Computed values

formula	space group	case	method	remark	volume [Å³/atom]	measured
Ni3Cu3Sn2	#25	+1% biaxial strain in the (001) plane	PBEsol	-	13.3	-
platinum monogermanide	#216	-	PET-OMAD-S (machine-learned potential)	-	21.3	PtGe (Pnma): volume 16.14 Å³/atom (diffraction)
palladium	#139	-	GFN1-xTB (tight binding)	-	15.8	Pd (Fm-3m): volume 14.75 Å³/atom (diffraction)
MgZn3O4	#121	+1.5% biaxial strain in the (100) plane	r²SCAN	-	11.9	-
HfNbCN	#156	-	PBEsol	-	11.2	-
Mn4HgPb	#187	-	MACE-MPA-0 (machine-learned potential)	not the ground state	17.5	-
Li3Mg3Ag2	#38	+2% biaxial strain in the (001) plane	PET-OMat-S (machine-learned potential)	-	19.0	-
Cd2STe	#8	+1% biaxial strain in the (010) plane	Stillinger-Weber (force field)	-	29.5	-
LuFe4B3O10	#8	-	PBE+U	-	10.7	-
SrZnSn2O6	#123	-	r²SCAN	-	13.0	-
delta-tungsten mononitride	#187	-0.5% biaxial strain in the (11-20) plane	PBEsol	-	10.0	unstrained WN (P-6m2): volume 10.23 Å³/atom (diffraction)
Sb4S3Te3	#71	at 8 GPa	PET-OMat-S (machine-learned potential)	-	24.0	-
Na6CS	#187	-	PBEsol	-	21.1	-
HfTi3O8	#12	-1.5% uniaxial strain along [010]	PBEsol	-	10.8	-
V2RuCoSi2	#166	-1.5% biaxial strain in the (0001) plane	PBEsol	-	14.1	-
CsCl-type TaMo	-	-	SevenNet-l3i5 (machine-learned potential)	-	16.9	-
Pd3Ir	Pm-3m	-	SevenNet-l3i5 (machine-learned potential)	-	15.2	-
TiNiAl2	#26	-	PET-OMat-S (machine-learned potential)	-	14.4	-
hexagonal tungsten(VI) oxide	#191	at 5 GPa	PBEsol	-	14.5	WO3 (P6/mmm) at ambient pressure: volume 14.99 Å³/atom (diffraction)
B2 MgAu	Pm-3m	-1.5% biaxial strain in the (111) plane	PET-OMat-S (machine-learned potential)	-	17.7	unstrained MgAu (Pm-3m): volume 17.48 Å³/atom (diffraction)
HfNbB4	P6/mmm	-	PBEsol	-	9.4	-
AlInSb2	#115	-	LDA	-	30.6	-
Co2OTe	#11	-	SevenNet-0 (machine-learned potential)	doubtful	14.0	-
tungsten disulfide	#194	+2% biaxial strain in the (0001) plane	LDA	-	17.7	unstrained WS2 (P63/mmc): volume 17.68 Å³/atom (diffraction)
β-FeP4	C2/c	-1.5% biaxial strain in the (001) plane	PET-OMat-S (machine-learned potential)	-	14.2	unstrained FeP4 (C2/c): volume 14.55 Å³/atom (diffraction)
ScLuO3	#156	-	revPBE	-	12.5	-
InAu3O2	#51	-	PBEsol	-	18.6	-
face-centered cubic ruthenium	-	-	PBE	-	13.8	Ru (P63/mmc): volume 13.55 Å³/atom (diffraction)
GeSi2	#119	-	PBE	-	21.4	-
Ca5ZnO6	#187	+3% biaxial strain in the (0001) plane	PBE	-	16.6	-
SnSi2O6	#21	+2% uniaxial strain along [010]	rigid-ion Morse (force field)	-	16.9	-
CuIn2GeO6	#187	+1.2% biaxial strain in the (0001) plane	CHGNet 0.3.0 (machine-learned potential)	-	12.2	-